First-principles data

trisodium arsenide in #194 / RPBE / atomic volume: 27 A^3/atom; vs experiment: volume = 25.17 Å³/atom (diffraction)
AsFePt in #189 / SevenNet-l3i5 (machine-learned potential) / atomic volume: 14 A^3/atom
ordered Hf₀.₇₅Zr₀.₂₅O₂ in #38, -1.6% uniaxial strain parallel to [100] / DFT-PBEsol / atomic volume: 11 A^3/atom
bismuth iron oxide in #161, +1% isotropic strain within the (10-10) plane / SevenNet-l3i5 (machine-learned potential) / atomic volume: 13 A^3/atom; vs experiment: unstrained BiFeO3 (R3c): volume = 12.48 Å³/atom (diffraction)
ordered Zr₀.₅Hf₀.₅S₂ in #65 / PET-OMAD-S (machine-learned potential) / atomic volume: 22 A^3/atom
ordered Ba₀.₇₅Ca₀.₂₅ in #225 / DFT-PBE / atomic volume: 57 A^3/atom
Rb2KVF6 in Fm-3m / DFT-PBEsol / atomic volume: 17 A^3/atom; vs experiment: volume = 17.36 Å³/atom (diffraction)
PtPd5Ge2Si in Pm / DFT-PBE / atomic volume: 15 A^3/atom
alpha-MnTe in P63/mmc, -3% biaxial strain in the (0001) plane / SevenNet-l3i5 (machine-learned potential) (remark: doubtful: it relaxed to a cell whose proportions differ from the given one's by over 8%) / atomic volume: 22 A^3/atom; vs experiment: unstrained MnTe (P63/mmc): volume = 25.20 Å³/atom (diffraction)
Au3In2 in P-3m1 / PET-OMAD-S (machine-learned potential) / atomic volume: 21 A^3/atom
cassiterite (tin(IV) oxide), +2% isotropic strain within the (001) plane / DFT-PBEsol / atomic volume: 12 A^3/atom; vs experiment: unstrained SnO2 (P42/mnm): volume = 11.92 Å³/atom (diffraction)
h-AsRuZr / revTPSS / atomic volume: 16 A^3/atom
ordered Si₀.₅Ge₀.₅ in #44 / DFT (LDA) / atomic volume: 21 A^3/atom
WTa6 in Fmmm / EAM (force field) / atomic volume: 18 A^3/atom
galena (lead monosulfide) in #225 / DFT-PBEsol / atomic volume: 26 A^3/atom; vs experiment: volume = 25.86 Å³/atom (120 K, diffraction)
AgCuO₈Sr₄ in #12 / MACE-MPA-0 (machine-learned potential) / atomic volume: 14 A^3/atom